Calculated properties

Compound & Space group & System & Functional & Remark & Result & experimental value \\
\hline
(11-20)-oriented Cd2PI surface & P3m1, No. 156 & 8.7 Å film & DFT-PBEsol & - & surface energy 0.25 J/m² & - \\
Sn & - & thin (001)-oriented layer, about 9 Å thick, with Bi for the outermost Sn & DFT (LDA) & doubtful & work function 3.89 eV & - \\
MoSi4C5 & P3m1, No. 156 & - & DFT (r2SCAN) & - & energy of formation -0.10 eV per atom & - \\
NbMoSe4 & P-6m2, No. 187 & Bi on the Se site (next to 3 Mo), 25% Bi & r2SCAN+D3(BJ) & - & density of states within about 0.4 eV of the Fermi level 0.678 states/eV per atom & - \\
ScInGa2Al4O12 & P1, No. 1 & - & MACE-MPA-0 (machine-learned potential) & - & shear modulus (Hill average) 75.44 GPa; Young's modulus (Hill average) 194.9 GPa; highest zone-centre vibration of the computed cell 742.6 cm⁻¹; energy of mixing from InGaAl2O6 and ScGaAl2O6 in the Cm structure 2.544 meV/atom; Poisson's ratio (Hill average) 0.292; longitudinal speed of sound in a polycrystal 7.539 km/s & - \\
GeSi7 & Amm2 & neutral Li interstitial, 32-atom cell, Si-rich & PET-OMAD-S (machine-learned potential) & - & defect formation energy 0.08 eV & - \\
B2 ScRu & Pm-3m & Nb substituting for Sc, 1 in 16 & DFT-PBEsol & doubtful & substitution energy -0.47 eV & - \\
(100)-oriented ordered Si1.5Ge0.5C surface & C2, No. 5 & 5.0 Å film & HSE06@PBE & - & electron affinity 3.88 eV & - \\
ordered Cs0.5Rb0.5O3Cl & R3m, No. 160 & - & HSE06@PBE & - & calculated widest gap near the Fermi level 7.038 eV; calculated gap between filled and empty levels 7.038 eV & - \\
(110)-oriented AlSb surface & - & 10.9 Å film & DFT (r2SCAN) & - & electron affinity 4.26 eV & electron affinity 3.6 eV ((110) face, photoelectric threshold minus the band gap) \\
K2Bi2SnS6 & P-31m & - & MACE-MPA-0 (machine-learned potential) & - & energy of formation -0.67 eV per atom & - \\
P & - & substitutional Sb atom in a sheet, 12.5% Sb & DFT (r2SCAN) & doubtful & electron affinity 4.30 eV & - \\
Sc2InN3 & P-3m1, No. 164 & - & DFT-PBEsol & - & calculated band gap 0.97 eV & - \\
Ag3Zn & - & thin (111)-oriented layer, about 9 Å thick & DFT (LDA) & - & calculated band gap 0.00 eV & - \\
bcc Ta & - & neutral interstitial C atom, 32-atom cell, from the pure elements & DFT-PBEsol & - & defect formation energy -0.93 eV & - \\
CdTe & - & thin (110)-oriented layer, about 9 Å thick & DFT-PBEsol & - & electron affinity 3.85 eV & - \\
ordered MoS1.5Se0.5 & P3m1, No. 156 & neutral Mo vacancy (next to 6 S), 24-atom cell, from the pure elements & DFT (LDA) & doubtful: it includes the strain energy of another functional's geometry & defect formation energy 7.11 eV & - \\
BiSbSeTe2 & C2/m & sheet, 2 layers & PBE+D3(BJ) & - & ionization potential 4.87 eV & - \\
LiBiI4 & Imma, No. 74 & - & DFT-PBE & - & volume 40.8 Å³ per atom & - \\
(001)-oriented KCl surface & - & 9.4 Å film & AM05 & - & ionization potential 6.14 eV & KCl (Fm-3m): ionisation energy 8.6 eV (slow-electron absorption) \\
(10-10)-oriented 2H-SiC surface & - & 10.6 Å film, hydrogen-capped & DFT-PBE & - & calculated smallest direct gap 3.075 eV & bulk SiC (cubic, F-43m): smallest direct gap 6.0 eV (300 K) \\
(11-20)-oriented ordered Sn0.5Ge0.25Si0.25 surface & P3m1, No. 156 & 4.3 Å film, hydrogen-capped & DFT-PBEsol & - & ionization potential 5.32 eV & - \\
Ga2AlP3 & Cm, No. 8 & Se on the P site (next to 1 Al and 3 Ga), 1 in 15 & MACE-MPA-0 (machine-learned potential) & - & substitution energy -0.01 eV & - \\
In2PAs & P3m1 & (11-20) surface, 6.4 Å film & HSE03 & - & electron affinity 4.02 eV & - \\
Rb2PtS2 & Immm, No. 71 & neutral S on the Pt site, 35-atom cell & HSE06@PBE & - & calculated widest gap near the Fermi level 2.174 eV; calculated gap between filled and empty levels 2.174 eV & - \\
CoNiCu & P3m1 & (11-20) surface, 6.2 Å film & PET-OMat-S (machine-learned potential) & - & surface energy 2.18 J/m² & - \\
(110)-oriented zincblende ZnS surface & F-43m, No. 216 & 15.1 Å film & DFT-PBEsol & - & electron affinity 3.74 eV & electron affinity 3.8 eV ((110) face, photoemission ionisation energy minus band gap) \\
(100)-oriented ordered W0.5Mo0.5N surface & Pnnm, No. 58 & 7.4 Å film & DFT-PBE & - & surface energy 1.93 J/m² & - \\
RuCoAl4 & I4/mmm, No. 139 & - & DFT (r2SCAN) & - & volume 15.8 Å³ per atom & - \\
ordered W0.25Mo0.75 & Cmmm, No. 65 & - & SevenNet-0 (machine-learned potential) & - & volume 16.0 Å³ per atom & - \\
Cs2PtH6 & Fm-3m, No. 225 & Fe on the Pt site, 1 in 4 & DFT-PBE & - & calculated widest gap near the Fermi level 1.846 eV; calculated gap between filled and empty levels 0.000 eV & - \\
(110)-oriented V2WTi surface & Fm-3m, No. 225 & 8.7 Å film & DFT-PBEsol & - & work function 4.72 eV & - \\